Calculated properties

At the DFT-r2SCAN level, orthorhombic SbGaS$_{2}$Te (Imm2) (at p = 2 GPa) shows a unit cell dimension a of 7.057 Å, a b of 8.884 Å, a cell length c of 9.049 Å, a density ρ of 4.486 g/cm3, a mean nearest-neighbour distance of 2.434 Å and a minimum first-shell distance around Sb of 2.518 Å.
According to PET-MAD-S 1.6+D3(BJ) (machine-learned potential), trigonal LiCaAlF$_{6}$ (P$\bar{3}$1m) has a configurational energy (P$\bar{3}$1c ordering taken as zero) of 334.7 meV per atom.
As measured, MnTiO3 (R3c) has an ordered moment of 3.9 μB (for Mn, at 2 K, by neutron diffraction). According to DFT-r2SCAN, LiNbO3-type MnTiO$_{3}$ has a highest spin magnetic moment among all atomic sites of 4.366 μB.
At the PET-OMat-S (machine-learned potential) level, rhombohedral ScPt$_{2}$In$_{3}$ (R3m) (remark: without LO-TO splitting) shows a top zone-centre optical mode of 187 cm-1.
At the HSE06@PBE level, trigonal GeBiSb$_{3}$S$_{7}$ (P3m1) shows a computed direct band gap of 0.773 eV.
At the DFT-PBEsol level, tetragonal NaLiAsPN$_{4}$ (I$\bar{4}$) ([001] axis strained uniaxially by +0.75%) shows a mean ε$_{trans}$ of -0.233 %.
Measurements on Au (Fm-3m) find a bulk modulus of 171 GPa. According to DFT-r2SCAN, Au has a bulk modulus of 156 GPa.
According to AM05, hexagonal VNbC$_{2}$ (P$\bar{6}$m2) (under biaxial strain of -4.5% in the (0001) plane) has a mean density of states in a window of roughly ±0.2 eV centred on E$_{F}$ of 0.893 states/eV per atom, an avg. Fermi velocity v$_{F}$ of 2.859 10⁵ m/s and a highest spin magnetic moment among all atomic sites of 0.000 μB.
According to LAK, orthorhombic InCu$_{3}$O$_{2}$ (Cmme) (remark: doubtful: it includes the strain energy of another functional's geometry) has a formation enthalpy of -0.64 eV/atom.
At the DFT (LDA) level, HgZnTe2 (P3m1) (+1% uniaxial strain along [0001]) shows a ΔE vs. the undeformed cell of 0.635 meV per atom and a uniaxial stress (tension positive) of 0.760 GPa.
According to DFT-r2SCAN, tetragonal Li$_{4}$NH (I4$_{1}$/a) has an ε(0) of 10.9.
According to DFT-PBE, PtNiSi (P63/mmc) has an atomic volume of 12.8 Å^3/atom.
At the rigid-ion Morse (force field) level, Sr3ZrSn2O9 (Cmmm) (-2% biaxial strain in the (010) plane) shows an atomic volume of 13.4 Å^3/atom.
According to DFT-PBEsol, tetragonal ordered Ga$_{0.75}$Al$_{0.25}$As (P$\bar{4}$m2) has a formation enthalpy of -0.34 eV/atom.
Experiment gives unstrained In0.5Ga0.5P (alloy, F-43m) a highest zone-centre phonon of 372 cm⁻¹ (infrared transmission). At the GFN1-xTB (tight binding) level, CuPt-ordered In$_{0.5}$Ga$_{0.5}$P (under biaxial strain of -0.75% in the (0001) plane) (remark: without LO-TO splitting) shows a top zone-centre optical mode of 348 cm-1.
According to WC, tetragonal ordered InP$_{0.8}$As$_{0.2}$ (I$\bar{4}$m2) has a directionally averaged hole effective mass (harmonic mean) of 0.084 mₑ.